DFT results

arsenolamprite (As), at 0.5 GPa by DFT (LDA) → V/N 21.6 Å³ per atom; vs measured: As (Cmce) at ambient pressure: volume = 22.13 Å³/atom (diffraction)
Zr2TiPtSi4 [Pm], -3% biaxial strain in the (001) plane by DFT (LDA) → average DOS within approximately ±0.2 eV of the Fermi level 0.497 states/eV per atom
GeSc2Te4 [R-3m] by rev-vdW-DF2 → computed bandgap energy 0.72 eV
InGaTe2 [P-3m1] by PBE+D3(BJ) → crystal density 5.603 g/cc, average distance from each atom to its closest neighbor 2.696 Å, cell parameter a 4.188 Å, length of lattice vector c 17.16 Å, average of the 3 shortest interatomic distances from the Te site 2.774 Å